Computed values

Compound, Symmetry, System, measured, Method, Volume [Å³/atom]
CoAg, No. 156, -, -, EAM (force field), 14
Hf2WTi2C5, R3m, +0.75% uniaxial strain along [1-100], -, GGA-PBE, 11
NaIn3, No. 221, -, -, vdW-DF-cx, 25
CsCl-type TiRu, -, (001) plane strained biaxially by -0.8%, unstrained TiRu (Pm-3m): volume 14.42 Å³/atom (diffraction), GGA-PBE, 14
PbCdS2, P4/mmm, -, -, rVV10, 24
CaGa2Al2, No. 44, -, CaGa2Al2 (I4/mmm): volume 20.16 Å³/atom (diffraction), GGA-PBEsol, 20
ZnCdIn4Se8, No. 5, -0.5% strain applied along the [001] axis, -, GGA-PBEsol, 27
TaMoSe3Te, No. 156, -, -, optB88-vdW, 24
LaNiSnH2, P63/mmc, -3% uniaxial strain along [0001], -, GGA-PBE, 15
Au2VCS, No. 187, -, -, GGA-PBE, 17
rock salt SnS, No. 225, -, volume 24.39 Å³/atom (diffraction), r2SCAN+rVV10, 24
Pb2BiTaO6, R-3, -, -, LAK, 16
Sn2S3Se, No. 164, -, -, r2SCAN+D3(BJ), 23
NdFe3Co4O12, P1, -, -, PBE+U, 11
Ti3Nb2N5, R-3m, -0.8% biaxial strain in the (10-10) plane, -, GGA-PBEsol, 10
Ge2InBiTe5, No. 156, -, -, rev-vdW-DF2, 30
InSe, No. 140, -, -, r²SCAN, 28
alpha-NaAlO2, R-3m, +2.4% biaxial strain in the (0001) plane, -, PBE+D3, 10
BaCO3, R32, -, BaCO3 (Pnma): volume 15.23 Å³/atom (diffraction), GGA-PBEsol, 17
WNb3S8, P-6m2, +2% biaxial strain in the (0001) plane, -, PBE+D3(BJ), 19
Hf2ZrSiO8, Cmmm, -, -, MACE-MPA-0 (machine-learned potential), 12
Y2Ni3Ge3Si2, No. 72, -, -, GGA-PBE, 16
CuInO2, No. 156, -, CuInO2 (R-3m): volume 13.60 Å³/atom (diffraction), GGA-PBE, 14
Li3TaTe4, No. 221, -, -, GGA-PBEsol, 25